Within r2SCAN, ScLiO2 (space group R-3m) (remark: doubtful) is found to have a hole mass (harmonic mean over directions) of 1.169 m_e. hexagonal TiRhGe (space group No. 189) was studied in PBEsol, where its formation energy equals -0.8 eV/atom. tetragonal ZrAuLi (space group No. 107) was studied in PBEsol, where its elastic constant C44 equals 35.99 GPa and its Poisson's ratio (Hill average) equals 0.405. orthorhombic AgCu2PS4 (space group No. 31) ((001) biaxial strain, ε = +1.6%) was studied in HSE06, where its calculated band gap equals 2.4 eV. Cs2CaI3Cl (space group Immm) was studied in PET-MAD-S 1.6 (machine-learned potential), where its volume equals 47 Å³/atom. Within SCAN, Mg5Ni (space group P4/mmm) is found to have a density of states within about 0.2 eV of the Fermi level of 0.431 states/eV per atom. rhombohedral Si4GePt3 (space group No. 146) was studied in HSE06 (remark: doubtful: it includes the strain energy of another functional's geometry), where its formation energy equals -0.2 eV/atom. Within r2SCAN+D3(BJ), Ti4Ta4Se3S (space group I4mm) is found to have a density of states within about 0.4 eV of the Fermi level of 0.533 states/eV per atom, a highest zone-centre vibration of the computed cell of 334.4 cm⁻¹ and an energy of mixing from TiTaSe and TiTaS in the P4/nmm structure of 3.219 meV/atom. Within EAM (force field), WTa2Mo6 (space group P-31m) is found to have a volume of 16 Å³/atom. monoclinic CuCdAlS3 (space group No. 8) was studied in SevenNet-0 (machine-learned potential), where its formation energy equals -0.7 eV/atom. Within HSE06, tetragonal K3InI4 (space group No. 139) ([100] axis strained uniaxially by +3%) is found to have a calculated smallest direct gap of 2.932 eV. Within SevenNet-0 (machine-learned potential), LaPtAs (space group I41md) (-1.5% biaxial strain in the (110) plane) is found to have an energy relative to the unstrained cell of 3.780 meV/atom and a mean in-plane stress, positive in tension of -1.752 GPa. rhombohedral ordered Mg0.4Hg0.4Zn0.2S (space group No. 160) (lattice fixed to that of Cd2Hg2ZnS5) was studied in HISS+SOC, where its calculated smallest direct gap equals 1.834 eV. Within PBEsol, Sc2CF2 (space group P-3m1) is found to have a formation energy of -2.5 eV/atom. Within SevenNet-l3i5 (machine-learned potential), cubic MgScIrRh (space group No. 216) is found to have a shear modulus (Hill average) of 39.86 GPa, a Young's modulus (Hill average) of 109.1 GPa, an elastic constant C11 of 169.4 GPa, an elastic constant C12 of 123.0 GPa, an elastic constant C44 of 57.30 GPa and a Poisson's ratio (Hill average) of 0.369. orthorhombic Ge2Si (space group No. 44) ([001] axis strained uniaxially by -3%) was studied in Tersoff (force field), where its energy relative to the unstrained cell equals 6.755 meV/atom and its uniaxial stress, positive in tension equals -3.256 GPa. tetragonal Cs2TeF4Br2 (space group No. 139) was studied in HSE06, where its volume equals 33 Å³/atom. Within HSE06, trigonal Mg4CdZnO6 (space group No. 164) is found to have a calculated smallest direct gap of 3.900 eV. Within optB88-vdW, RuAl5 (space group P-62m) is found to have a density of states within about 0.2 eV of the Fermi level of 0.386 states/eV per atom. monoclinic ordered Ba0.25Sr0.75CuSb (space group No. 12) was studied in HSE06, where its formation energy equals -0.9 eV/atom. monoclinic ordered Sc0.25Ga0.25Al0.5N (space group No. 8) was studied in r2SCAN, where its transverse speed of sound in a polycrystal equals 4.638 km/s and its elastic Debye temperature equals 680.2 K. orthorhombic ordered Ga0.4Al0.6As0.6Sb0.4 (space group No. 44) was studied in HSE06, where its lowest optical phonon at the zone centre (negative if imaginary) equals 55.40 cm⁻¹. monoclinic ordered Mg0.25Hg0.75S0.5Te0.5 (space group No. 6) was studied in HISS+SOC, where its mean electron effective mass equals 0.09 m_e. Within BLYP, rhombohedral SrMgTe2 (space group No. 166) (lattice fixed to that of CaMgTe2) is found to have a calculated smallest direct gap of 2.421 eV. monoclinic Na2SbInTe4 (space group No. 10) was studied in HSE06, where its calculated band gap equals 0.2 eV. M'-lutetium tantalate was studied in DD-RSH-CAM, where its calculated band gap equals 7.1 eV. Within r2SCAN, trigonal AuCu4In (space group No. 156) is found to have a Drude plasma energy (mean over directions) of 6.849 eV, a Drude plasma energy (in the basal plane) of 6.685 eV, a Drude plasma energy (along c) of 7.166 eV, a resistivity times mean free path, ρλ (mean over directions) of 10.64 10⁻¹⁶ Ω m², a resistivity times mean free path, ρλ (in the basal plane) of 10.48 10⁻¹⁶ Ω m² and a resistivity times mean free path, ρλ (along c) of 10.97 10⁻¹⁶ Ω m². cubic HfRuIrGa (space group No. 216) was studied in LDA, where its formation energy equals -0.8 eV/atom. Mn3Si (space group Pm-3n) (on the lattice of Mo3Si) was studied in HISS, where its calculated band gap equals 0.0 eV. As measured, unstrained Mn3Si (Fm-3m) has a band gap of 0 eV (a metal, no gap). Within PBEsol, trigonal AlSc4InN6 (space group No. 156) (remark: doubtful) is found to have a static dielectric constant of 44. Within DD-PBE0, monoclinic Rb2GaScO4 (space group No. 10) (lattice fixed to that of K2GaScO4) is found to have a calculated smallest direct gap of 5.886 eV. Within PET-OMat-S (machine-learned potential), orthorhombic Cu2GeSSe2 (space group No. 36) is found to have a lowest optical phonon at the zone centre (negative if imaginary) of 48.28 cm⁻¹.